First-principles data

Formula, Symmetry, System, expt., Theory, Remark, Result
(100) calcium ferrite-type Al2CaO4 surface, -, -, -, DFT (r2SCAN), -, γ_surf 1.45 J m-2
La2GdO3, P-3m1, (10-11) surface, -, DFT (r2SCAN), -, γ_surf 1.02 J m-2
Ag2SeO4, Fddd, -, volume 14.60 Å³/atom (diffraction), r²SCAN+rVV10, -, average volume per atom 13.9 A^3/atom
monoclinic As5La6Se, "C2/m, no. 12", -, -, DFT-PBEsol, -, modulus of rigidity 43 GPa; Young's modulus 107 GPa
cubic intermetallic TaMo, "Pm-3m, no. 221", -, -, DFT (r2SCAN), -, average volume per atom 16.6 A^3/atom
tetragonal intermetallic Ru2Pt, "I4/mmm, no. 139", -, -, DFT (r2SCAN), -, average volume per atom 14.1 A^3/atom
YPd3Al2, Imma, -, -, r²SCAN+rVV10, -, magnetic moment per atom 0.00 μB per atom
(100) rock-salt CZr surface, "Fm-3m, no. 225", -, -, RPBE, -, N adsorption energy (RPBE) -0.15 eV
Y8TcSi7O28, P1, -, -, DFT (r2SCAN), the magnetic order is undecided, magnetic moment per atom 0.02 μB per atom
(010) orthorhombic intermetallic TiPdAu2 surface, "Pmmn, no. 59", -, -, DFT (r2SCAN), -, workfunction 4.78 eV
V5B6, Cmmm, compare: mixture, -, DFT-PBEsol, -, V0 (PBEsol) 8.52 A^3/atom; E_form at the PBEsol level -0.890 eV/atom
hexagonal intermetallic YZn5, "P6/mmm, no. 191", -, -, DFT (r2SCAN), -, B0 92 GPa
triclinic CaBi4O8 (calcium bismuth oxide), "P-1, no. 2", (10-1) surface plane, -, DFT (r2SCAN), -, E_vac − E_VBM 4.43 eV
orthorhombic Ba3AlAs3 (barium aluminum arsenide), "Cmce, no. 64", C_As, -, "r²SCAN+rVV10, against HSE06's band edges", -, depth of the deepest carbon defect level 0.48 eV; donor ionization energy 1.10 eV; C acceptor level above the valence band maximum 0.48 eV
KBaPS4, Pnma, -, -, "an estimate of Ce³⁺'s light (r²SCAN+U ΔSCF and a learned potential's force constants, scaled to measurement)", -, "estimated Eem (Ce³⁺, 5d→4f) 2.98 eV"
orthorhombic ThTcGe2 (thorium technetium germanide), "Pnma, no. 62", (010) surface plane, -, r²SCAN+rVV10, -, workfunction 3.97 eV